Computed values

tetragonal Cu3AsTe4 (I-42m), As_Te⁰, periodic cell with 32 atoms | DFT (PBEsol) | density of states within about 0.4 eV of the Fermi level 0.433 states/eV per atom
tetragonal SrLa2AlO (P4/mmm), V_La⁰, periodic cell with 30 atoms | r2SCAN meta-GGA | mean outward shift of the defect site's first shell of neighbours 0.110 Å | largest shift of a host atom 0.282 Å
monoclinic In2Al2PSb3 (Pm) | HSE06 hybrid DFT | calculated widest gap near the Fermi level 0.310 eV | calculated gap between filled and empty levels 0.310 eV
(100) tetragonal Rh4Ni3Ge surface (I4/mmm), 3.8 Å thick film | r2SCAN meta-GGA | surface energy 2.01 J/m2
Hf2Pt2InSb (I-42d) | vdW-DF-cx | formation energy -0.84 eV/atom
2H-cadmium iodide (P-3m1), freestanding sheet, 2-layer stack | PBE0@PBE | calculated band gap 4.01 eV; vs measured: CdI2 (P-3m1): band gap = 3.48 eV (an indirect gap, at 77 K, by optical absorption, on a single crystal)
(010) monoclinic ordered GaP0.75Sb0.25 surface (Cm), 7.9 Å thick film | r2SCAN meta-GGA | electron affinity 4.02 eV
A15 niobium-germanium (Pm-3n), Sc_Ge, with 6.25% scandium | HSE06 hybrid DFT | density of states within about 0.4 eV of the Fermi level 0.799 states/eV per atom
(11-20) rhombohedral RhNiCu2 surface (R-3m), 6.4 Å thick film | PET-OMat-S (machine-learned potential) | surface energy 1.99 J/m2
rhombohedral Mn3CrFe3Co4Si5 (R3m) | r2SCAN meta-GGA (remark: doubtful) | net magnetic moment 0.69 μB/atom
monoclinic TaNbW2Mo4 (P2/m) | r2SCAN meta-GGA | elastic Debye temperature 392.7 K
hexagonal MnHgSe2 (P63/mmc), V_Mn⁰, periodic cell with 32 atoms | r²SCAN+rVV10 | density of states within about 0.4 eV of the Fermi level 0.346 states/eV per atom | spin polarisation near the Fermi level 24.99 % | net spin moment of the cell 19.35 μB | largest spin moment on one atom 3.394 μB
K3Na2I5 (Immm) | r2SCAN meta-GGA | mean electron effective mass 0.32 m_e
NbMo6 (R-3m) | MACE-MPA-0 (machine-learned potential) | elastic constant C44 139.7 GPa | Poisson's ratio (Hill average) 0.343 | longitudinal speed of sound in a polycrystal 6.760 km/s | transverse speed of sound in a polycrystal 3.308 km/s | elastic Debye temperature 438.9 K
(11-20) trigonal CsHgBiF6 surface (P312), 9.4 Å thick film | HSE06 hybrid DFT | calculated smallest direct gap 4.432 eV
Au2Sn3 (P63/mmc) | SG4 | volume 23.7 Å³/atom